First-principles data

Within HSE06, Rh5InAl4 (space group P4/mmm) is found to have a cell volume per atom of 13.8 Å³/atom.
TaNbMo (space group I4/mmm, no. 139) was studied in PBEsol, where its cell volume per atom equals 16.7 Å³/atom.
Al4Se3S (space group Cm, no. 8) was studied in r²SCAN+D3(BJ), where its cell volume per atom equals 24.1 Å³/atom.
CaMgIn2 (space group Fm-3m) was studied in r²SCAN, where its cell volume per atom equals 25.3 Å³/atom.
Within r²SCAN, Ni4Sn5Ge3 (space group P-43m, no. 215) (+0.8% uniaxial strain parallel to [001]) is found to have a cell volume per atom of 18.4 Å³/atom.
Within PET-MAD-S 1.6 (machine-learned potential), LaYPtCu (space group Amm2, no. 38) is found to have a cell volume per atom of 23.5 Å³/atom.
Within r²SCAN+SOC, Y3Cu2 (space group Cmmm, no. 65) is found to have a cell volume per atom of 24.2 Å³/atom.
InAl3N2P2 (space group P3m1, no. 156) was studied in PBEsol, where its cell volume per atom equals 16.0 Å³/atom.
Within SevenNet-0+D3(BJ) (machine-learned potential), BaAl2B2O7 (space group R32) is found to have a cell volume per atom of 15.1 Å³/atom.
Within PBEsol, Ba3Lu2O7 (space group I4/mmm, no. 139) (external pressure of 6 GPa) is found to have a cell volume per atom of 15.5 Å³/atom.
Within HSE06, CsKBr2 (space group R-3m, no. 166) (external pressure of 1 GPa) is found to have a cell volume per atom of 40.2 Å³/atom.
V4ZnC2S (space group P-6m2) was studied in HSE06, where its cell volume per atom equals 11.3 Å³/atom.
HfTi2Te6 (space group P-31m) (-3% biaxial strain in the (0001) plane) was studied in rVV10, where its cell volume per atom equals 28.2 Å³/atom.
Within HSE06, HfAl3 (space group Pm-3m) (at 12 GPa) is found to have a cell volume per atom of 15.4 Å³/atom.
Within PET-OMat-S (machine-learned potential), ZrTaNb2Ge2 (space group P4mm, no. 99) is found to have a cell volume per atom of 18.1 Å³/atom.
Within PBEsol, Fe4SiGe3 (space group Im-3m, no. 229) is found to have a cell volume per atom of 11.3 Å³/atom.
B8 MgTe (+0.5% biaxial strain parallel to (0001)) was studied in r²SCAN+D3(BJ)-ATM, where its cell volume per atom equals 26.1 Å³/atom. In the lab, unstrained MgTe (P63mc) shows a volume of 33.00 Å³/atom (diffraction).
VWPt2 (space group Cmmm) was studied in rMS-RPBEl, where its cell volume per atom equals 14.5 Å³/atom.
Within PET-OMAD-S (machine-learned potential), CsCl-type RuSi (-2.4% uniaxial strain parallel to [111]) is found to have a cell volume per atom of 12.2 Å³/atom.
CdZn2S2Se (space group Imm2) was studied in r²SCAN, where its cell volume per atom equals 22.4 Å³/atom.
Within PET-OMAD-S+D3(BJ) (machine-learned potential), TaS2H (space group R3m) is found to have a cell volume per atom of 13.9 Å³/atom.
Within MS-PBEl, γ-FeSi2 (+3.6% biaxial strain parallel to (001)) is found to have a cell volume per atom of 13.1 Å³/atom. Experimentally, unstrained FeSi2 (P4/mmm) has a volume of 12.47 Å³/atom (diffraction).
Within r²SCAN, W2S3Se (space group Imm2, no. 44) is found to have a cell volume per atom of 19.1 Å³/atom.
Zn2SSe (space group P-4m2, no. 115) (external pressure of 4.5 GPa) was studied in LDA, where its cell volume per atom equals 19.0 Å³/atom.
Within HSE06, LaBr2Cl (space group Cmcm) is found to have a cell volume per atom of 33.9 Å³/atom.
Within LDA, MnGe2SeTe2 (space group P3m1, no. 156) (remark: not the ground state) is found to have a cell volume per atom of 23.1 Å³/atom.
Ti2AlRh (space group P4/mmm, no. 123) was studied in r²SCAN, where its cell volume per atom equals 15.1 Å³/atom.
Sc2Ti3Ir (space group R-3m, no. 166) was studied in SCAN+rVV10, where its cell volume per atom equals 18.4 Å³/atom.
Within HISS, In4Sb3P (space group Cm, no. 8) (-1% uniaxial strain parallel to [001]) is found to have a cell volume per atom of 31.7 Å³/atom.
Within PBEsol, lithium niobate-type MgTiO3 is found to have a cell volume per atom of 10.2 Å³/atom. Experiment gives MgTiO3 (R-3) a volume of 10.26 Å³/atom (diffraction).
Within PET-OMat-S (machine-learned potential), Ba2Ga2Al2Se5S3 (space group P1) is found to have a cell volume per atom of 28.9 Å³/atom.
TiWPtAl3 (space group Amm2, no. 38) was studied in r²SCAN, where its cell volume per atom equals 15.0 Å³/atom.